Ag2ZnSnTe4 (space group I-4), +0.75% biaxial strain in the (001) plane by SOGGA (remark: doubtful: the gap is so narrow that the bands may be crossed or inverted) => computed lowest direct bandgap 0.017 eV
zinc-blende AlAs (space group F-43m), -1% biaxial strain in the (111) plane by DD-r²SCANH => computed lowest direct bandgap 3.219 eV [expt.: unstrained AlAs (zinc blende, F-43m): smallest direct gap = 2.9 eV (photoresponse of surface barrier contact)]
MgHgSi2As3P (space group P1) by HISS => computed lowest direct bandgap 2.171 eV, hole conductivity effective mass (directional harmonic mean) 0.291 mₑ
GeSi₂ (space group P-3m1), +1% biaxial strain in the (0001) plane by r²SCANh => computed lowest direct bandgap 1.740 eV